DFT results

compound	symmetry	case	lab value	theory	formation energy [eV/atom]
palladium vanadium oxide (PdVO3)	Cmcm	-	-	r²SCAN	-1.53
UN	Fm-3m	no spin	UN (NaCl type, Fm-3m): formation enthalpy -70.7 kcal/mol, or -1.533 eV/atom (298 K)	r²SCAN	-1.35
Sm2(CN2)3	C2/m	-	-	r²SCAN	-0.91
cesium praseodymium copper telluride (CsPr2CuTe4)	Cmcm	-	-	PBE	-1.18
Rh-Pt compound Rh2Pt	P63/mcm	-	-	PBEsol	0.01
O3-NaCrO2	R-3m	-	formation enthalpy -876.5 kJ/mol, or -2.271 eV/atom (hexagonal, 298 K)	PBE	-1.90
In4SnTeBr4	Imm2	-	-	HSEsol	-0.59
cesium oxide (Cs2O)	P21/c	-	Cs2O (R-3m): formation enthalpy -345.9 kJ/mol, or -1.195 eV/atom (298 K, thermochemical tables)	r²SCAN	-1.06
KAg2FeV2O8	P-3m1	-	-	r2SCAN+rVV10	-1.91
LuCuB5O10	Ibam	-	-	r²SCAN	-2.58
Mg-Ni-Ga compound Mg2Ni3Ga	P-3m1	-	-	r²SCAN	-0.23
ordered Rb1.5Na0.5O	Ibam	-	-	r2SCAN+rVV10	-1.12
CsAlTiO4	R-3m	-	-	r2SCAN+U	-3.04
CrAs2O7	P-1	-	-	r2SCAN+U	-1.53
lithium copper iron oxide (Li2CuFeO4)	P21/m	-	-	r2SCAN+U	-1.61
LiMo2S4F	P3m1	-	-	r2SCAN+rVV10	-1.50
magnesium cobalt fluoride (MgCoF5)	C2/c	-	-	r2SCAN+U	-2.83
NbSeIBr2	P2/c	-	-	r²SCAN	-0.89
copper iron oxide (Cu3FeO4)	Ibam	-	-	r²SCAN	-0.92
YFeN2	Pnma	-	-	r²SCAN	-1.05
InZrF6	Fm-3m	-	-	r²SCAN	-3.30
Al2ReO3(CN)3	R3	-	-	r²SCAN	-0.79
cesium vanadium chloride (CsVCl3)	P63/mmc	-	-	r2SCAN+U	-1.96
niobium tungsten sulfide (NbWS)	P4/nmm	-	-	r2SCAN+rVV10	-0.59
BaCuMnS3	Cmcm	-	-	r²SCAN	-1.26
YC7I2	C2/m	-	-	r2SCAN+rVV10	-0.44
cerium yttrium antimonide (Ce2Y3Sb3)	P4/mmm	-	-	PBE	-0.94
indium vanadium iodide (InVI3)	R3c	-	-	r2SCAN+U+rVV10	-0.56
cesium potassium iron sulfide (Cs2KFe2S4)	C2/m	-	-	r²SCAN	-1.12
NaMnIO6	P312	-	-	r²SCAN	-1.22
Th5Si2C	C2/c	-	-	r²SCAN	-0.45
chalcopyrite LiGaTe2	I-42d	-	-	r2SCAN+D4	-0.73